Cd1 Hg1 S1 Se1 (Pmm2) was studied in evGW@r²SCAN, where its calculated bandgap energy equals 0.6 eV.

SrZn2Al2 (I4/mmm) was studied in HSE06, where its calculated bandgap energy equals 0.0 eV.

Cs2 O8 Pb1 S1 Se1 (R3m) was studied in HSE06, where its calculated bandgap energy equals 5.4 eV.

Ag1 La1 Se1 Te1 (R3̄m) was studied in HSE06, where its calculated bandgap energy equals 2.2 eV.

Within MS1, Mn1 O3 Sr2 (Immm) (+0.5% strain applied along the [010] axis) is found to have a calculated bandgap energy of 0.0 eV.

Within HSE06, B3As2Sb (I-4m2) (+6.75% shear strain between [001] and [110]) is found to have a calculated bandgap energy of 0.9 eV.

Within TM, As1 In2 N1 (P3m1) (ε_biax = -1.5% in the (101̄0) plane) is found to have a calculated bandgap energy of 0.0 eV.

Ba1 O2 Sn1 (Pmmn) was studied in HSE06, where its calculated bandgap energy equals 2.2 eV.

As measured, unstrained GaSb (zinc-blende, F-43m) has a band gap of 0.68 eV (direct). zinc-blende GaSb (F4̄3m) (shear strain of +2.25% between the [110] and [001] directions) was studied in TASK, where its calculated bandgap energy equals 0.7 eV.

Ge1 Mo1 Si1 (P3₂12) was studied in HISS, where its calculated bandgap energy equals 0.6 eV.

Within r²SCAN+D3(BJ), LiNbO3-type ZnGeO₃ (R3c) (+1% strain applied along the [112̄0] axis) is found to have a calculated bandgap energy of 2.4 eV.

Measurements on GaAl2N3 (alloy, P63mc) find a band gap of 4.87 eV (film, optical transmittance and reflectance). GaAl2N3 (Imm2) was studied in HSEsol, where its calculated bandgap energy equals 4.5 eV.

Within r2SCAN, Hf3 Ni1 (P4/mmm) is found to have a calculated bandgap energy of 0.0 eV.

Within PBEsol, La2 Mg1 O6 Si1 (C2/m) (in the MgLa₂TiO₆ lattice) is found to have a calculated bandgap energy of 3.8 eV.

Within PBEsol, LaYNi2 (Pm) is found to have a calculated bandgap energy of 0.0 eV.

Within AM05, beta-Al₂TiO₅ (Cmcm) (+1.5% (100) biaxial strain, out-of-plane dimension fixed) is found to have a calculated bandgap energy of 3.0 eV.

Within LDA, SrCaAu2Sn2 (P-3m1) is found to have a calculated bandgap energy of 0.0 eV.

Cd1 S1 Se2 Te1 Zn3 (P1) (-0.8% strain applied along the [001] axis) was studied in r²SCAN0, where its calculated bandgap energy equals 2.9 eV.

In experiments on Sr2InTaO6 (P21/c), the band gap is 3.84 eV (powder, diffuse reflectance). Within evGW0@r²SCAN, Sr2InTaO6 (Fm-3m) is found to have a calculated bandgap energy of 6.2 eV.

Bi1 Sb1 Te5 (Cm) was studied in r²SCAN+rVV10+SOC, where its calculated bandgap energy equals 0.2 eV.

Ba2FeTaO6 (Fm-3m) was studied in PBEsol+DMFT (remark: not the ground state), where its calculated bandgap energy equals 3.5 eV.

Within r2SCAN, Nb3VW2 (P3m1) is found to have a calculated bandgap energy of 0.0 eV.

Ag1 I4 Li3 (I4̄2m) was studied in PBEsol+D3(BJ), where its calculated bandgap energy equals 3.1 eV.

Within SOGGA11-X, Ge1 Si5 (Imm2) (-0.75% strain applied along the [010] axis) is found to have a calculated bandgap energy of 2.7 eV.

As measured, GaP0.5As0.5 (alloy, F-43m) has a band gap of 2.05 eV. chalcopyrite Ga₂PAs (I4̄2d) was studied in evGW0@PBEsol, where its calculated bandgap energy equals 2.0 eV.

Hg2 S1 Se2 Zn1 (Imm2) (in the Cd₂ZnSSe₂ lattice) was studied in LDA, where its calculated bandgap energy equals 0.0 eV.

Within LAK, NaLaIn2Cl6 (R3) is found to have a calculated bandgap energy of 4.0 eV.

Within PBEsol, In1 N3 Sc2 (P3̄m1) (+1% strain applied along the [0001] axis) is found to have a calculated bandgap energy of 0.9 eV.

Within PBEsol, Ti2Zr2N3 (C2/m) (on the lattice of Ti2V2N3) is found to have a calculated bandgap energy of 0.0 eV.

C2 O4 Sn1 (C2/c) was studied in M11, where its calculated bandgap energy equals 9.1 eV.

Co3 Ir1 Nb4 (I4/mmm) was studied in HSE06, where its calculated bandgap energy equals 0.0 eV.

Ga2 In3 P4 Sb1 (Cm) (shear strain of +0.75% between the [100] and [010] directions) was studied in r2SCAN, where its calculated bandgap energy equals 0.8 eV.